Al4SnSiTe2 (#82)
functional: WC
atomic volume: 28.0 Å^3/atom

Al3InO4 (#38)
functional: r2SCAN
atomic volume: 14.0 Å^3/atom

OsGa2 (Fddd)
functional: r2SCAN
atomic volume: 14.1 Å^3/atom

Au5Sn (#12)
functional: WC
atomic volume: 18.4 Å^3/atom
measured: Au5Sn (R32): volume = 17.88 Å³/atom (diffraction)

KUF6 (#148)
functional: r2SCAN
atomic volume: 16.0 Å^3/atom

KYSiS4 (#4)
functional: HSE06
atomic volume: 25.1 Å^3/atom

Hf5ScAu8 (Amm2)
functional: PET-OMAD-S (machine-learned potential)
atomic volume: 18.4 Å^3/atom

Co5GaB2 (#71)
functional: HSEsol
remark: doubtful: it relaxed to a cell whose proportions differ from the given one's by over 8%
atomic volume: 10.0 Å^3/atom

beta-cristobalite-type GeO2 (#122)
functional: HSE06
remark: doubtful: two programs disagree under PBEsol
atomic volume: 16.6 Å^3/atom
measured: GeO2 (P42/mnm): volume = 9.22 Å³/atom (diffraction)

ScTaCo2Bi2 (#31)
functional: HSE06
atomic volume: 18.6 Å^3/atom

WMoSe2Te2 (#8)
functional: r2SCAN+D3(BJ)
atomic volume: 23.3 Å^3/atom

TaRh4Al5 (#123)
functional: PBEsol
atomic volume: 13.8 Å^3/atom